Calculated properties

SevenNet-l3i5 (machine-learned potential) gives ZrNi4Pd (F-43m, cubic) (remark: without LO-TO splitting) a highest zone-center phonon frequency of 351 cm-1.
DFT-LDA predicts that tetragonal Mo5Si3 (I4/mcm, tetragonal) has a volume of 13.8 Å³/atom. Experimentally, it has a volume of 14.17 Å³/atom (diffraction).
DFT (PBE) gives Si2GeSn (P3m1, trigonal) (at a pressure of 2 GPa) a lowest optical phonon at the zone centre (negative if imaginary) of 51.60 cm⁻¹.
CHGNet 0.3.0 (machine-learned potential) gives C2Si (P3m1) (-2.4% biaxial strain in the (0001) plane) (remark: without LO-TO splitting) a highest zone-center phonon frequency of 922 cm-1.
TPSS predicts that SnGe2O6 (C2) has a theoretical smallest direct gap of 2.750 eV.
PET-OMat-S (machine-learned potential) predicts that PtAlPb (Imma, orthorhombic) has a lowest optical phonon at the zone centre (negative if imaginary) of -48.17 cm⁻¹.
DFT (PBE) gives GeSb2SeTe3 (R3m, rhombohedral) (+0.8% equibiaxial strain in (0001)) a theoretical band gap of 0.00 eV.
DFT (PBE) predicts that an ultrathin sheet of Mg3CuCl8 (+0.8% in-plane biaxial strain) has a work function of 6.88 eV.